BEEF-vdW predicts that Ti3Co4Zn [R-3m, no. 166] has a density of states within about 0.2 eV of the Fermi level of 0.505 states/eV per atom, a spin polarisation near the Fermi level of 71.25 % and a largest spin moment on one atom of 0.797 μB.

r2SCAN meta-GGA predicts that CuGaZn [P4/nmm] (on the lattice of CuGaAl) has a resistivity times mean free path, ρλ (along c) of 9.277 10⁻¹⁶ Ω m².

DFT (PBEsol) gives NaAgIn2S4 [I-4, no. 82] (fixed NaAgGa2S4 cell) (remark: without LO-TO splitting) a top optical phonon of 378 cm-1.

optB86b-vdW gives delafossite AgInO2 [R-3m] (-2.4% uniaxial strain along [1-100]) a computed smallest direct gap of 0.965 eV. As measured, unstrained AgInO2 (3-layer polytype, R-3m) has a smallest direct gap of 3.0 eV (powder, diffuse reflectance).

DFT (PBEsol) gives W5Nb4 [C2/m, no. 12] a lowest optical phonon at the zone centre (negative if imaginary) of 82.87 cm⁻¹.

PET-OMat-S (machine-learned potential) predicts that In4P3Sb [R3m] has a lowest optical phonon at the zone centre (negative if imaginary) of 23.63 cm⁻¹.

DFT (PBEsol) predicts that InAl3Sb2As2 [Amm2, no. 38] (remark: doubtful: the gap is so narrow that the bands may be inverted) has a hole mass (harmonic mean over directions) of 0.107 m_e.

r2SCAN meta-GGA predicts that Pt7Ga [Fm-3m] has a volume of 15.1 Å³/atom.

SG4 gives BaGaSi [P-6m2] a resistivity times mean free path, ρλ (in the basal plane) of 16.13 10⁻¹⁶ Ω m² and a resistivity times mean free path, ρλ (along c) of 44.45 10⁻¹⁶ Ω m².

vdW-DF3-opt1 gives Zr3Ru2NbN6 [P3m1, no. 156] a computed band gap of 0.00 eV.

HSE06 hybrid DFT gives NbNi2Si2 [I4/mmm, no. 139] (remark: without LO-TO splitting) a top optical phonon of 552 cm-1.

SevenNet-0 (machine-learned potential) predicts that Ca2ScTaO6 [R-3, no. 148] (remark: without LO-TO splitting) has a top optical phonon of 792 cm-1.

PBEsol+DMFT gives LiLuNiSn [F-43m, no. 216] (ε_biax = +1% in the (001) plane) a largest lasting moment of a d shell in the paramagnet of 0.000 μB and a largest instantaneous moment of a d shell of 0.983 μB.

PET-OMAD-S (machine-learned potential) predicts that In2Al5P3As4 [R3m, no. 160] has a bulk modulus of 69 GPa.

DFT (PBEsol) gives Ta2Ti2C3 [R3m, no. 160] a density of states within about 0.2 eV of the Fermi level of 0.447 states/eV per atom.

HSE06 hybrid DFT predicts that BaAl2ZrO6 [P-3m1, no. 164] has a computed band gap of 3.69 eV.

DFT (PBEsol) gives BaCN2 [R-3m] a bulk modulus of 53 GPa. In the lab, BaCN2 (tetragonal, I4/mcm) shows a bulk modulus of 69 GPa (powder, 300 K, high-pressure synchrotron X-ray diffraction in diamond anvil cell).

CHGNet 0.3.0 (machine-learned potential) predicts that Pb2MgSnTe4 [R3m, no. 160] ((11-20)-plane biaxial strain: +2%, cell clamped out of plane) has an energy relative to the unstrained cell of 0.919 meV/atom and a mean in-plane stress, positive in tension of 0.503 GPa.

DFT-LDA gives LiFeCl4 [Cmmm, no. 65] a net moment of 0.00 μB/atom.

r2SCAN meta-GGA gives Ca3Hf2ZrBi6 [C2/m] a density of 8.447 g/cm³, a mean distance to the nearest neighbour of 3.052 Å, a lattice constant a of 7.460 Å, a lattice constant b of 12.92 Å, a lattice constant c of 7.838 Å and a β of the conventional cell of 108.5 °.

AM05 gives VMo2W3 [P4/mmm, no. 123] (fixed VNb2W3 cell) a computed band gap of 0.00 eV.

r2SCAN meta-GGA gives SrCdSi [P63/mmc] (on the lattice of SrAgSi) (remark: doubtful) a resistivity from phonons at 300 K (along c) of 279.9 μΩ cm and an electrons' mean free path at 300 K of 4.553 nm.

HSE06 hybrid DFT gives CaMg2AsSb [P3m1] a computed smallest direct gap of 1.670 eV.

PET-OMAD-S (machine-learned potential) gives Ga2Al2NP3 [C2, no. 5] a bulk modulus of 99 GPa.